r2SCAN run on CdSb2 in P43212 finished: theoretical Eg = 0.85 eV
HISS run on AgIn in #11 finished: theoretical Eg = 0.00 eV
LDA (VWN) run on CsAgPo in #129 finished: theoretical Eg = 0.20 eV
r²SCAN+D3(BJ)+SOC run on Se (elemental selenium) in #136 finished: theoretical Eg = 0.00 eV; vs observed: Se (hexagonal tellurium structure): band gap 1.8 eV (298 K)
DSH run on AgCNS in #160, +1% uniaxial strain along [1-100] finished: theoretical Eg = 4.87 eV; vs observed: AgCNS (C2/c): band gap 3.4 eV (powder, nanostructure, diffuse reflectance)
mBEEF run on tetragonal LaVO4 in I41/amd, at 1.5 GPa finished: theoretical Eg = 3.49 eV; vs observed: LaVO4 (monoclinic monazite, P21/c) at ambient pressure: band gap 3.4 eV (powder, 300 K, diffuse reflectance)
HSE06 run on WSeTe in Cm finished: theoretical Eg = 1.12 eV
PBEsol run on rock-salt PbSe in Fm-3m finished: theoretical Eg = 0.17 eV; vs observed: band gap 0.27 eV (powder, diffuse reflectance)
PBEsol+DMFT run on HfTiZn2 in Fm-3m finished: theoretical Eg = 0.00 eV
HISS run on ScRhCu4 in #216 finished: theoretical Eg = 0.00 eV
evGW0@r²SCAN run on Ba3SrH6Br2 in Cm finished: theoretical Eg = 4.13 eV
HSE06 run on ZnSiO3 (zinc metasilicate) in #161 finished: theoretical Eg = 5.79 eV
r²SCAN0 run on ZnO (zinc monoxide) in #186, +1% biaxial strain in the (11-20) plane, other dimensions held finished: theoretical Eg = 3.41 eV; vs observed: unstrained ZnO (phase not stated): band gap 3.37 eV (bulk literature value)
r2SCAN run on Y3GaSe2 in #71, +2% biaxial strain in the (001) plane finished: theoretical Eg = 0.00 eV
DD-r²SCANH run on Pb4GeS3Se2 in #107 finished: theoretical Eg = 1.05 eV
HSE12 run on ordered Si0.5Ge0.375Sn0.125 in #160 finished: theoretical Eg = 0.48 eV
HSE06 run on Sb3GaN2As2 in #35, on the lattice of In3GaN2As2 finished: theoretical Eg = 0.00 eV
HSE06 run on Au2MgSiSe2Te2 in #5, on the lattice of Au2CdSiSe2Te2 finished: theoretical Eg = 1.55 eV
optB88-vdW run on ordered SrGa0.5Al0.5 in #160 finished: theoretical Eg = 0.00 eV
LDA run on ReAg8 in I4/mmm, on the lattice of RePt8 finished: theoretical Eg = 0.00 eV
r2SCAN run on ordered In0.5Ga0.5Sb0.5As0.5 in #129 finished: theoretical Eg = 0.00 eV
TPSSh run on Na3PTe4 in #217 finished: theoretical Eg = 0.38 eV
HISS+SOC run on Ag3SbSe3 in #161 finished: theoretical Eg = 1.77 eV
r2SCAN run on Rb2LiAgThO4 in #8 finished: theoretical Eg = 2.86 eV
r²SCAN+D3(BJ) run on Sn2GeSSe5 in #156, +1.8% shear strain between [11-20] and [1-100] finished: theoretical Eg = 0.20 eV
HSE06 run on KRhTe2 in R-3m finished: theoretical Eg = 1.00 eV
HSE06 run on MgP2 in Pna21 finished: theoretical Eg = 2.06 eV
HSE06 run on Ga5AsSb4 in Cm, on the lattice of In5AsSb4 finished: theoretical Eg = 0.00 eV; vs observed: unstrained GaAs0.2Sb0.8 (alloy, F-43m): band gap 0.68 eV (polycrystal, 300 K, optical)
HSE06 run on ScZr2MgN in P4/mmm, +0.8% biaxial strain in the (001) plane finished: theoretical Eg = 0.00 eV
HSE06 run on BaSO4 (barium sulphate) in #141 finished: theoretical Eg = 7.35 eV
evGW0@r²SCAN run on ordered InP0.8Sb0.2 in #82 finished: theoretical Eg = 1.11 eV
PBEsol run on LaScTa2O8 in #5, on the lattice of LaLuTa2O8 finished: theoretical Eg = 3.61 eV